First-principles data

We ran SevenNet-0 (machine-learned potential) on cubic Sr₂RuH₆ (strontium ruthenium hydride) (Fm3̄m) and found that its polycrystalline P-wave velocity is 4.399 km s⁻¹, its speed of sound (shear waves, polycrystal) is 2.259 km s⁻¹ and its θD from elastic constants is 326.1 K.

Measurements on CdO (Fm-3m) find a Debye temperature of 255 K (NaCl structure, diffraction, neutral-atom scattering factors, X-ray Debye-Waller factors). We ran r²SCAN on cubic CdO (cadmium(II) oxide) (Fm3̄m) and found that its polycrystalline P-wave velocity is 5.229 km s⁻¹, its speed of sound (shear waves, polycrystal) is 2.576 km s⁻¹ and its θD from elastic constants is 364.5 K.

When hexagonal CrMoRu₆ intermetallic (P6̄m2) is calculated with GGA-PBEsol, the polycrystalline P-wave velocity is 6.931 km s⁻¹, the speed of sound (shear waves, polycrystal) is 3.898 km s⁻¹ and the θD from elastic constants is 544.4 K.

When cubic NiBi₂ intermetallic (Pa3̄) is calculated with MACE-MPA-0 (machine-learned potential), the polycrystalline P-wave velocity is 2.857 km s⁻¹, the speed of sound (shear waves, polycrystal) is 1.397 km s⁻¹ and the θD from elastic constants is 162.3 K.

In experiments on MnB4 (monoclinic, P21/c), the Debye temperature is 1095 K (calorimetric, thermal-relaxation calorimetry). We ran r²SCAN on MnB4 (Pnnm) and found that its polycrystalline P-wave velocity is 11.82 km s⁻¹, its speed of sound (shear waves, polycrystal) is 7.617 km s⁻¹ and its θD from elastic constants is 1289 K.

When cubic Sr₂NH (strontium nitride hydride) (Fd3̄m) is calculated with GGA-PBEsol, the polycrystalline P-wave velocity is 4.734 km s⁻¹, the speed of sound (shear waves, polycrystal) is 2.874 km s⁻¹ and the θD from elastic constants is 354.0 K.

We ran r²SCAN on monoclinic Co₃Tl₂O₈ (cobalt thallium oxide) (C2/m) and found that its polycrystalline P-wave velocity is 5.535 km s⁻¹, its speed of sound (shear waves, polycrystal) is 2.689 km s⁻¹ and its θD from elastic constants is 404.8 K.

We ran MACE-MPA-0 (machine-learned potential) on Sc2Rh6B (Fm-3m) and found that its polycrystalline P-wave velocity is 5.678 km s⁻¹, its speed of sound (shear waves, polycrystal) is 2.900 km s⁻¹ and its θD from elastic constants is 397.3 K.